[MS2] NiAs-type scandium monotelluride [P6₃/mmc]: DOS near EF (about ±0.2 eV) = 0.753 states/eV per atom
[PET-MAD-S 1.6 (machine-learned potential)] In4TeS3 [P21]: V/N = 27.1 A^3/atom
[LDA] NiCoFeMn [I4̄m2]: lowest zone-center optical phonon frequency (negative if imaginary) = 208.1 1/cm
[r²SCAN] LaNi4Pb [Cmmm] (remark: doubtful: it includes the strain energy of another functional's geometry): formation energy per atom = -0.19 eV per atom
[HSE06] La3Au3Sb2AsH3 [R3] (remark: doubtful: it includes the strain energy of another functional's geometry): formation energy per atom = -0.87 eV per atom
[PBEsol] AlGa₅YN₇ [R3m], on the lattice of YSc5AlN7: conduction-band effective mass = 0.24 m_e
[BEEF-vdW] C₁₂H₁₆Cl₂AuN₄O₂ [P1̄]: computed Eg = 0.00 eV
[HSE06+D3(BJ)] CH₄N₂Te [P4/nmm]: computed lowest direct bandgap = 3.806 eV
[HSE06] Ni8Zn [I4/mmm]: formation energy per atom = -0.10 eV per atom
[LDA] AuPt₅ [P6̄2m] (remark: doubtful: it includes the strain energy of another functional's geometry): formation energy per atom = 0.11 eV per atom
[r²SCAN] TaCrSr₂O₆ [P4/mbm] (remark: not the ground state): V/N = 12.3 A^3/atom
[r²SCAN] MnYCsCl₆ [P312]: magnetic moment = 0.56 Bohr magnetons per atom
[PBEsol] Al₄Ag₂PtIr [P4mm], +1.5% uniaxial strain along [100]: V/N = 15.0 A^3/atom
[DD-r2SCANH] ZnSr₂O₃ [P3̄m1], on the lattice of Ca2ZnO3: computed lowest direct bandgap = 5.853 eV
[PBEsol] NiPtCo₃Fe₅ [P4mm], -1.5% uniaxial strain along [110]: magnetic moment = 1.93 Bohr magnetons per atom
[r²SCAN] Sr2FeNbO6 [C2/m], +1.2% uniaxial strain along [010] (remark: not the ground state): largest on-site spin moment = 4.063 μ_B, E_strain = 1.330 meV atom⁻¹, uniaxial stress (+ tensile, − compressive) = 2.825 GPa
[rVV10] Ge2H6O2S [Cmcm], -0.75% uniaxial strain along [010]: computed lowest direct bandgap = 2.720 eV
[r²SCAN] Co₄W₄Ta [I4/mmm]: DOS near EF (about ±0.2 eV) = 1.298 states/eV per atom
[r²SCAN] Pd₃Fe₅Pt₂ [P2/m], on the lattice of Mn2Fe5Pd3: magnetic moment = 1.74 Bohr magnetons per atom
[rev-vdW-DF2] Bi₄AuPd₅ [Immm]: DOS near EF (about ±0.2 eV) = 0.468 states/eV per atom
[r²SCAN] LaAuCu2 [Cmcm]: calculated density = 9.973 g/cc, nearest-neighbor distance averaged over all atoms = 2.668 angstrom, lattice constant a = 4.515 angstrom, b-axis lattice constant = 10.31 angstrom, unit-cell edge length c = 6.626 angstrom, minimum distance from Au to any other atom = 2.716 angstrom
[PBEsol] B1 cadmium sulfide, +3.6% biaxial strain in the (111) plane: V/N = 20.4 A^3/atom [expt.: unstrained CdS (F-43m): volume = 24.81 Å³/atom (diffraction)]
[optB88-vdW] CaBaPH [P6₃mc]: formation energy per atom = -1.10 eV per atom
[HISS+SOC] Zn₂Pd₄Sc₃ [C2/m]: computed Eg = 0.00 eV
[M08-HX] RhRbCs₃O₄ [Cm], +5.4% shear strain between [010] and [100]: computed Eg = 5.07 eV
[vdW-DF2] BiAt₃ [R3̄]: isotropic shear modulus μ (Hill approximation) = 4.83 GPa, E_Hill = 12.42 GPa, C11 = 18.48 GPa, C12 = 6.49 GPa, C13 = 5.66 GPa
[vdW-DF3-opt1] Ti2MoGa2 [P4/mbm]: DOS near EF (about ±0.2 eV) = 0.660 states/eV per atom
[PBEsol] GaIn₂AlP₃Sb [Pm], +1.6% biaxial strain in the (001) plane: E_strain = 5.377 meV atom⁻¹, half-trace of the in-plane stress tensor (compression negative) = 2.163 GPa
[r²SCAN] Mg3Hg2S3Te2 [I-4m2]: V/N = 27.7 A^3/atom
[PET-OMat-S+D3(BJ) (machine-learned potential)] Bi2Sb2STe5 [R3m]: C44 = 22.30 GPa, νH = 0.290
[r²SCAN] VZrTiTe₆ [Cm], +0.8% biaxial strain in the (001) plane: magnetic moment = 0.20 Bohr magnetons per atom
[PET-OMat-S (machine-learned potential)] Ga₅RuU [P4/mmm] (remark: not the ground state): V/N = 18.3 A^3/atom